DFT results

Compound, Symmetry, Case, measured, Functional, Remark, Result
ordered Hf1.5Ti0.5CS, P3m1, "point defect N_C (next to 3 Hf and 3 Ti), 1 in 8", -, OFR2, -, density of states N(E) averaged over approximately E_F ± 0.4 eV 0.269 states/eV per atom
ordered BeSn0.5Ge0.5P2, I-4, -, -, PBEsol, -, enthalpy of formation -0.3 eV atom⁻¹
BeI3Rb, C2/m, "(001) facet, 6.0 Å film", -, HISS, -, calculated minimum direct band gap 5.460 eV
InAlO3, Pnma, "(100) surface, 7.9 Å film", -, TASK, -, ionization potential 6.7 eV
PtSe8Sn2Ta, P3m1, "point defect Ga_Sn (site 2 of 2), 25% Ga", -, HSE12s, -, density of states N(E) averaged over approximately E_F ± 0.4 eV 0.272 states/eV per atom
ordered Ge0.125Si0.875, Pmma, "neutral point defect Ge_Si (site 2 of 5), 32-atom cell", -, r²SCAN, -, average outward relaxation of the first-neighbor shell around the defect 0.034 angstrom; largest host-atom relaxation distance 0.036 angstrom
Hf3S2Se6Ta, P2/m, "ultrathin sheet, 1 layer", -, rVV10, doubtful, density of states N(E) averaged over approximately E_F ± 0.2 eV 0.400 states/eV per atom
Ga4In2SeTe5, -, "point defect Sb_Te (site 3 of 5) in a sheet, 1 in 15", -, LDA, doubtful, net spin magnetization integrated over the cell 0.475 μB; maximum spin magnetic moment on a single atom 0.171 μB
scheelite-type lutetium orthovanadate, I41/a, -, LuVO4 (I41/amd): band gap 3.87 eV (luminescence excitation spectra), r2SCAN+D3(BJ)-ATM, -, calculated width of the largest electronic gap close to E_F 2.936 eV; calculated HOMO-LUMO energy gap ΔE_HL 2.936 eV
MgO3V, Cmcm, "point defect Zn_V, 8.33% Zn", -, HSE06, doubtful, calculated width of the largest electronic gap close to E_F 1.683 eV
PbTe3Tl4, I4/mcm, "point defect Sb_Te (10-fold site), 8.33% Sb", -, r²SCAN, -, cell parameter a 8.950 angstrom; c 13.16 angstrom; mean distance between the dopant and its 10 nearest neighbours 3.511 angstrom; ΔV/V (per-atom volumes) -1.313 %
bismuth oxysulfide, Pnnm, -, "a = 3.874 Å (X-ray diffraction, on the paper's own axes)", HSE06, -, cell parameter a 3.914 angstrom; lattice constant b 11.93 angstrom; c 3.834 angstrom; mass density 8.947 g cm⁻³; average nearest-neighbor distance 2.351 angstrom; shortest interatomic distance 2.193 angstrom
In2SnBr2I2, P-1, "neutral Sn-on-In antisite, 35-atom cell, from the pure elements", -, LDA, doubtful: it includes the strain energy of another functional's geometry, E_f 1.2 eV
Ir3MgY3Zn2, Amm2, -, -, PBEsol, -, enthalpy of formation -0.6 eV atom⁻¹
α-Ga2O3, R-3c, "(11-20) surface, 5.0 Å film", -, r²SCAN, -, surface energy per unit area 1.6 J m-2
Pt2SrZr, P4/mmm, "(110) facet, 9.6 Å film", -, r2SCAN+SOC, doubtful: it includes the strain energy of another functional's geometry, surface energy per unit area 0.9 J m-2
antiferrodistortive strontium titanate, -, "point defect Pd_Ti, 1 in 8", -, r²SCAN, -, cell parameter a 5.516 angstrom; c 7.840 angstrom; mean distance between the dopant and its 6 nearest neighbours 1.983 angstrom; ΔV/V (per-atom volumes) 0.072 %
Bi4U3, I-43d, "point defect Sn_Bi, 12.5% Sn", -, PBEsol, -, density of states N(E) averaged over approximately E_F ± 0.4 eV 2.802 states/eV per atom; spin polarisation of the electronic states near the Fermi level 77.28 %; net spin magnetization integrated over the cell 12.81 μB; maximum spin magnetic moment on a single atom 2.026 μB
Ca2FeMoO6, P21/c, "(010) facet, 5.5 Å film", -, r²SCAN, -, ionization potential 3.2 eV
anti-CdI2-type dititanium oxide, -, "point defect N_O, 11.1% N", -, GFN1-xTB (tight binding), -, density of states N(E) averaged over approximately E_F ± 0.4 eV 2.594 states/eV per atom
C5Ta2W3, Cm, "point defect Mo_W (site 2 of 2), 1 in 9", -, WC, -, density of states N(E) averaged over approximately E_F ± 0.4 eV 0.500 states/eV per atom
Cd4IBr7, Pm, -, -, HSE06+D3, -, atomic volume 31 Å^3/atom
MnS4Sc2, Fd-3m, "neutral point defect Va_S, 28-atom cell", -, r²SCAN, not the ground state, average outward relaxation of the first-neighbor shell around the defect 0.686 angstrom; largest host-atom relaxation distance 1.777 angstrom
double perovskite AgAuCl6Cs2, I4/mmm, -, -, HSE06, doubtful: two programs disagree under PBEsol, mean nearest-neighbour distance of Cl 2.329 angstrom